{"formula": "Sr2TiRuO6", "sg": "P4/mmm", "case": "at 3 GPa", "xc": "HSE06", "net spin moment [μB/atom]": 0.2}
{"formula": "PbSiCSn", "sg": "R3m", "xc": "vdW-DF-cx", "electronic DOS in a window of about ±0.2 eV centered on the Fermi energy [states/eV per atom]": 0.362, "⟨v_F⟩ [10⁵ m/s]": 8.255}
{"formula": "trigonal PbIrPAs", "sg": "P3m1", "xc": "PBEsol", "electronic DOS in a window of about ±0.2 eV centered on the Fermi energy [states/eV per atom]": 0.472, "⟨v_F⟩ [10⁵ m/s]": 6.022}
{"formula": "hexagonal caesium cadmium bromide", "sg": "P6_3/mmc", "case": "uniaxial [0001] strain of -0.5%", "xc": "PBEsol", "a-axis lattice constant [angstrom]": 7.625, "lattice parameter c [angstrom]": 6.671, "density [g/cm3]": 4.795, "average distance from each atom to its closest neighbor [angstrom]": 2.977, "minimum first-shell distance around Cd [angstrom]": 2.768, "maximum distance from Cd to its first-shell neighbors [angstrom]": 2.768, "lab value": "unstrained CsCdBr3 (hexagonal, P63/mmc): a = 7.681, c = 6.726 Å, density = 4.77 g/cm³"}
{"formula": "trigonal ordered Ga0.5Al0.5As", "sg": "P3m1", "xc": "PBE", "density [g/cm3]": 4.326, "average distance from each atom to its closest neighbor [angstrom]": 2.483, "a-axis lattice constant [angstrom]": 4.049, "lattice parameter c [angstrom]": 6.664, "average of the 4 shortest interatomic distances from the As site [angstrom]": 2.486}
{"formula": "Pt2GaBi", "sg": "Pmmn", "xc": "PBE", "remark": "doubtful: it includes the strain energy of another functional's geometry", "formation energy [eV per atom]": -0.4}
{"formula": "spinel cadmium chromium sulfide", "xc": "r2SCAN", "max. atomic spin moment m_s [μB]": 2.806, "lab value": "ordered moment = 3 μB (normal cubic spinel, single crystal, for Cr, 2 K, SQUID magnetometry)"}
{"formula": "monoclinic TiMoS3", "sg": "P2_1/m", "case": "biaxially strained by -1.5% in the (001) plane", "xc": "r2SCAN", "electronic DOS in a window of about ±0.2 eV centered on the Fermi energy [states/eV per atom]": 0.344, "E_strain [meV/atom]": 5.012, "⟨σ_∥⟩ (tension positive) [GPa]": -3.003}
{"formula": "ordered MoSe0.5S1.5", "case": "atomically thin sheet, +0.8% equibiaxial in-plane strain", "xc": "r2SCAN", "remark": "doubtful", "CBM depth below vacuum [eV]": 4.0}
{"formula": "K2TaNbO6", "sg": "Fm-3m", "xc": "LAK", "atomic volume [Å³ per atom]": 13}
{"formula": "trigonal Sc2Ge2Te5", "sg": "P-3m1", "case": "biaxially strained by -0.75% in the (0001) plane", "xc": "rev-vdW-DF2", "E_strain [meV/atom]": 0.899, "⟨σ_∥⟩ (tension positive) [GPa]": -0.640}
{"formula": "6H-silicon carbide", "sg": "P6_3mc", "case": "input structure in space group P63mc", "xc": "WC", "formation energy [eV per atom]": -0.3, "lab value": "formation enthalpy = -65.2 kJ/mol (6H, 298 K)"}
{"formula": "cubic Y4Bi3Sb", "sg": "Pm-3m", "case": "shear strain of +4.5% between the [110] and [001] directions", "xc": "PBE", "average distance from each atom to its closest neighbor [angstrom]": 3.148, "minimum first-shell distance around Bi [angstrom]": 3.148, "maximum distance from Bi to its first-shell neighbors [angstrom]": 3.148}
{"formula": "high quartz (silicon dioxide)", "case": "biaxially strained by -1.5% in the (0001) plane", "xc": "MACE-MPA-0+D3(BJ) (machine-learned potential)", "atomic volume [Å³ per atom]": 14, "lab value": "unstrained SiO2 (P6222): volume = 13.23 Å³/atom (diffraction)"}
{"formula": "rock-salt lead(II) selenide", "xc": "HSE06@PBE", "calculated band gap E_g [eV]": 0.8, "lab value": "band gap = 0.27 eV (cubic, 300 K)"}
{"formula": "monoclinic Ga2B2N3P", "sg": "Cm", "xc": "PET-MAD-S 1.6 (machine-learned potential)", "softest optical mode frequency at q = 0 (negative if unstable) [cm⁻¹]": -81.44}